Crystal  Symmetry  Case  measured  Method  Remark  Result
BiPd4Pt  C2/m, #12  -  -  HSE06  -  mean atomic volume 16 A^3/atom
GaScCu2Se4  I-42m, #121  -  -  PBEsol  -  single-crystal elastic constant C13 58.93 GPa; single-crystal elastic constant C33 78.63 GPa; single-crystal elastic constant C44 15.23 GPa; Poisson's ratio from the Hill-averaged bulk and shear moduli 0.420
PdTi2ScN  I4/mcm, #140  -  -  r2SCAN  -  E_f -1.2 eV atom⁻¹
Cu3PtCa2  R-3m, #166  -  -  r2SCAN  -  electronic DOS in a window of about ±0.2 eV centered on the Fermi energy 0.449 states/eV per atom; Drude plasma energy ħω_p averaged over directions 3.808 eV; in-plane Drude plasma frequency 3.751 eV; intraband plasma frequency ω_p (E ∥ c) 3.920 eV; directionally averaged resistivity–mean free path product 17.03 10⁻¹⁶ Ω m²; ρ_0λ within the basal plane 16.95 10⁻¹⁶ Ω m²
S  Cmcm, #63  -  S (Fddd): volume = 26.15 Å³/atom (293 K, diffraction)  r²SCAN+D3(BJ)  -  mean atomic volume 24 A^3/atom
Zn5HgSe6  C222, #21  -  -  Stillinger-Weber (force field)  -  incompressibility 65 GPa
Sn4Sr2Sb3As  Cm, #8  -  -  AM05  -  mean atomic volume 31 A^3/atom
ordered Mo0.75W0.25O3  P1, #1  +3% biaxial strain in the (001) plane  -  HSE06  -  mean atomic volume 14 A^3/atom
BiAuKCs  Ama2, #40  -  -  PBEsol  -  mean atomic volume 39 A^3/atom
ScInN2  P4/nmm  -  -  PBEsol  -  lowest Γ-point phonon frequency excluding acoustic modes (imaginary reported as negative) 114.5 cm^-1; orientation-averaged phonon thermal conductivity at 300 K 13.01 W/m-K; κ_ph(300 K) perpendicular to the c axis 14.66 W/m-K; lattice thermal conductivity κ_L along c at 300 K 9.713 W/m-K; isotopically pure lattice thermal conductivity κ_pure at 300 K, averaged over x, y and z 13.03 W/m-K
Cr4MnCoSe8  F-43m, #216  -  -  PBEsol  not the ground state  electronic DOS in a window of about ±0.4 eV centered on the Fermi energy 0.569 states/eV per atom; spin polarisation of the electronic states near the Fermi level -14.97 %; largest single-site spin moment (m_max) 3.927 μ_B
Pb3BaF8  Pm-3m, #221  -  -  HSE06+BSE  -  refractive index at 589 nm including excitonic effects 1.942